| Compound | Space group | System | measured | Method | Result |
|---|---|---|---|---|---|
| TiSnS4 | - | sheet | - | revPBE | ionization energy 6.35 eV |
| orthorhombic ordered Hg0.8Zn0.2Te | No. 44 | (100) slab, 6.7 Å slab | - | optB88-vdW | ionization energy 5.04 eV |
| rock-salt RbH | Fm-3m | (110) surface, 12.6 Å film | bulk RbH (Fm-3m): band gap 4.91 eV (powder, optical transmission) | HSE06@PBE | calculated bandgap 3.11 eV |
| trigonal ordered Al0.5Ga0.5N | No. 156 | - | - | PBE | ΔH_f -0.93 eV atom⁻¹ |
| WMoSSe3 | P3m1 | neutral Se-on-W antisite, 24-atom cell, from the pure elements | - | rev-vdW-DF2 | defect formation energy 5.23 eV |
| Ta3Mo3N4 | P4mm | (110) surface, 8.5 Å film | - | SevenNet-l3i5 (machine-learned potential) | surface energy γ 1.78 J/m^2 |
| monoclinic ZnPS3 | No. 12 | atomically thin sheet, 1 monolayer | - | HSE06@PBE | calculated minimum vertical band gap 3.630 eV |
| trigonal CdHg2Te3 | No. 156 | (11-20) slab, 6.9 Å slab | - | PET-OMAD-S (machine-learned potential) | surface energy γ 0.21 J/m^2 |